SrAu2Ga2 [No. 129], external pressure of 2 GPa; MS-PBEl; theoretical band gap 0.0 eV
SrMg2O3 [No. 71]; r²SCAN; mean atomic volume 12 A^3/atom
4Hb-TaS2 [No. 194]; r²SCAN; D(E) averaged from about 0.4 eV below to about 0.4 eV above E_F 0.505 states/eV per atom
orthorhombic BaSi2, (010)-plane biaxial strain: -1.5%; PBEsol; theoretical minimum direct energy gap 0.643 eV [observed: BaSi2 (Pnma): smallest direct gap = 1.39 eV (film, 500 nm, 295 K, direct absorption edge from photocurrent spectrum)]
Tm2PdPtSb2 [P-4m2]; r²SCAN; magnetic moment 0.6 μB per atom
MnCoAl [No. 107], keeping the MnCoGa lattice; PBEsol; theoretical band gap 0.0 eV
NbCo3 [No. 225], keeping the NbCu3 lattice; PBEsol+SOC; D(E) averaged from about 0.2 eV below to about 0.2 eV above E_F 2.466 states/eV per atom; largest single-site spin moment (m_max) 1.639 Bohr magnetons; largest magnitude of the atomic orbital moment μ_L 0.177 Bohr magnetons
ZrCo2Si3 [No. 139]; SevenNet-l3i5 (machine-learned potential); mean atomic volume 14 A^3/atom
CoIrPt4Al8 [C2/m]; PET-OMAD-S (machine-learned potential); mean atomic volume 15 A^3/atom
beta-CoGa, (111)-plane biaxial strain: +0.75%; AM05; theoretical band gap 0.0 eV
Pd5Pt [No. 189], keeping the Pd5Ni lattice; MACE-MPA-0 (machine-learned potential); C44 52.03 GPa; ν_H 0.371; isotropic aggregate V_P 4.557 km/s; v_t (polycrystal) 2.063 km/s; θ_D from the mean sound velocity 281.7 K
Co2Ag2Rh3 [No. 8], keeping the Co2Ag2Cu3 lattice; HSEsol; magnetic moment 1.0 μB per atom
BaCu2Ga [No. 166]; r²SCAN+D3(BJ) (remark: doubtful: it includes the strain energy of another functional's geometry); formation enthalpy -0.2 eV per atom
VNbO4 [No. 11], +6.75% [001]/[100] shear strain; HSE06; magnetic moment 0.3 μB per atom
ScVCu4Ga2 [No. 123]; rMS-RPBEl (remark: not the ground state); magnetic moment 0.3 μB per atom
1T-HfTe2 [P-3m1], -3.6% biaxial strain in the (0001) plane; rev-vdW-DF2; D(E) averaged from about 0.2 eV below to about 0.2 eV above E_F 0.321 states/eV per atom; ⟨v_F⟩ 5.760 10⁵ m/s; energy relative to the unstrained structure 21.15 meV/atom; mean in-plane normal stress in the tension-positive convention -3.160 GPa
β-ZrNBr; rev-vdW-DF2; C33 44.65 GPa; C44 8.58 GPa; ν_H 0.301
Ti6Co5Ir [No. 71]; MACE-MPA-0 (machine-learned potential); Voigt–Reuss–Hill shear modulus 40.58 GPa; E_Hill 112.9 GPa; ν_H 0.391; isotropic aggregate V_P 5.367 km/s; v_t (polycrystal) 2.272 km/s; θ_D from the mean sound velocity 320.2 K
Ag3Pd2Sn [No. 5], external pressure of 7.5 GPa; r²SCAN; theoretical band gap 0.0 eV
ScInSe2 [No. 166], keeping the DyInSe2 lattice; PBEsol; average distance from each atom to its closest neighbor 2.895 Å; ⟨d_NN⟩ (Sc site, 6-fold coordination) 2.771 Å
La4NbZrO10 [No. 38]; r²SCAN; D(E) averaged from about 0.4 eV below to about 0.4 eV above E_F 0.382 states/eV per atom
TlSbTe2 [R-3m]; r²SCAN; lattice parameter along the a axis 4.467 Å; unit-cell edge length c 23.74 Å; calculated density 7.060 g/cm³; average distance from each atom to its closest neighbor 3.178 Å; min. Te–1NN distance 3.100 Å; longest Te bond length in the first coordination shell 3.413 Å [observed: a = 4.439, c = 23.2 Å (F5_1), density = 7.34 g/cm³ (X-ray density)]
TiVMo2O6 [No. 146], uniaxial strain ε = -1% along [0001]; HSE06 (remark: doubtful); theoretical band gap 0.0 eV
ZrTiFe2Ir2Al2 [No. 115]; r²SCAN; lattice parameter along the a axis 4.285 Å; unit-cell edge length c 6.086 Å; calculated density 10.24 g/cm³; average distance from each atom to its closest neighbor 2.610 Å
Hg3Zn2Te5 [No. 8]; PET-OMat-S (machine-learned potential); formation enthalpy -0.3 eV per atom
Zn3SeTe2 [I-4m2]; r²SCAN; lowest optical-branch frequency at the BZ center (negative for an imaginary mode) 54.92 cm⁻¹
kesterite Cu2ZnSiS4 [I-4], on the lattice of Cu2ZnGeS4; PBEsol; directionally averaged hole effective mass (harmonic mean) 0.919 m_e; Voigt–Reuss–Hill shear modulus 38.09 GPa; E_Hill 98.05 GPa; C11 109.1 GPa; C12 58.69 GPa
SnSeO [No. 144], (0001)-plane biaxial strain: -0.5%; MACE-MPA-0+D3(BJ) (machine-learned potential); mean atomic volume 24 A^3/atom
MnAl [No. 123], uniaxial strain ε = +1.5% along [110]; r²SCAN; theoretical band gap 0.0 eV
Mg3CdZn2Se6 [No. 8]; HSE06; theoretical minimum direct energy gap 2.716 eV
PtNiCuAl [No. 47]; LDA; formation enthalpy -0.6 eV per atom
WMoRuCo [No. 25]; OFR2; D(E) averaged from about 0.2 eV below to about 0.2 eV above E_F 1.050 states/eV per atom; ⟨v_F⟩ 3.529 10⁵ m/s